DFT results

Calculations on Sr-åkermanite (Sr2MgSi2O7) (P-421m) with LAK yield a volume of 13.9 Å³ per atom. When it is measured, the volume is 13.81 Å³/atom (293 K, diffraction). Calculations on gillespite I (BaFeSi4O10) with BEEF-vdW yield a volume of 14.9 Å³ per atom. As measured, it has a volume of 14.19 Å³/atom (diffraction). With SCAN, we obtain for K2AgIn3Se6 (C2/c, no. 15) a volume of 30.3 Å³ per atom. As measured, it has a volume of 29.69 Å³/atom (293 K, diffraction). Calculations on K2PdSe10 (Pbam, no. 55) with r2SCAN+D4 yield a volume of 29.4 Å³ per atom. Calculations on molybdenum boron carbide (Cmcm, no. 63) with DFT-PBEsol yield a volume of 10.2 Å³ per atom. Calculations on Ba2TbNbO6 (I4/m, no. 87) with DFT-HSE06 yield a volume of 15.1 Å³ per atom. In the lab, Ba2TbNbO6 (I4/m) shows a volume of 15.19 Å³/atom (diffraction). With HSE06+D3, we obtain for triniobium octabromide (R-3m, no. 166) a volume of 24.5 Å³ per atom. As measured, it has a volume of 25.64 Å³/atom (diffraction). With LAK, we obtain for antifluorite dimagnesium plumbide a volume of 27.8 Å³ per atom. As measured, it has a volume of 26.62 Å³/atom (diffraction). With r2SCAN+D4, we obtain for orthorhombic strontium dihydride a volume of 14.6 Å³ per atom. In experiments on SrH2 (Pnma), the volume is 14.93 Å³/atom (293 K, diffraction). With DFT-PBEsol, we obtain for TmPt2 (Fd-3m, no. 227) a volume of 17.9 Å³ per atom. When it is measured, the volume is 17.97 Å³/atom (diffraction). With r2SCAN+D3, we obtain for cerous phosphate (P21/c, no. 14) a volume of 12.5 Å³ per atom. Experimentally, CePO4 (P21/c) has a volume of 12.50 Å³/atom (diffraction). With optB86b-vdW, we obtain for wurtzite cuprous hydride a volume of 8.0 Å³ per atom. Experimentally, CuH (P63mc) has a volume of 8.36 Å³/atom (diffraction). With revPBE, we obtain for A15 Ti3Ir (Pm-3n, no. 223) a volume of 16.0 Å³ per atom. When it is measured, the volume is 15.64 Å³/atom (diffraction). Calculations on corundum-type divanadium trioxide with HSEsol yield a volume of 9.8 Å³ per atom. When it is measured, the volume is 9.86 Å³/atom (diffraction). With RPBE, we obtain for orthorhombic plumbous bromide a volume of 48.1 Å³ per atom. As measured, it has a volume of 30.32 Å³/atom (diffraction). Calculations on Pb3(B3O7)(NO3) (Pnma, no. 62) with DFT-PBE yield a volume of 14.6 Å³ per atom. When it is measured, the volume is 13.46 Å³/atom (293 K, diffraction). Calculations on L12 Pd3Sn with PBE0 yield a volume of 16.0 Å³ per atom. As measured, it has a volume of 15.61 Å³/atom (diffraction). With rev-vdW-DF2, we obtain for ZrPt (Cmcm) a volume of 19.1 Å³ per atom. When ZrPt (Pm-3m) is measured, the volume is 18.13 Å³/atom (diffraction). Calculations on Li2MoO3(TeO3) (P21/c, no. 14) with r2SCAN0 yield a volume of 12.0 Å³ per atom. In the lab, Li2MoO3(TeO3) (P21/c) shows a volume of 12.17 Å³/atom (293 K, diffraction). With SCAN, we obtain for OsAl2 (I4/mmm) a volume of 13.6 Å³ per atom. Calculations on almandine (Fe3Al2Si3O12) with revPBE yield a volume of 10.1 Å³ per atom. Measurements on Fe3Al2Si3O12 (Ia-3d) find a volume of 9.51 Å³/atom (diffraction). With r2SCAN+rVV10, we obtain for inverse spinel magnesium thioindate (Imma, no. 74) a volume of 22.0 Å³ per atom. Experimentally, MgIn2S4 (Fd-3m) has a volume of 21.80 Å³/atom (diffraction). Calculations on rhombohedral elemental bismuth with RPBE yield a volume of 39.2 Å³ per atom. Measurements on Bi (R-3m) find a volume of 35.07 Å³/atom (78 K, diffraction). Calculations on Tl2SnS3 (C2/m) with r2SCAN0 yield a volume of 28.3 Å³ per atom. Experimentally, it has a volume of 27.15 Å³/atom (diffraction).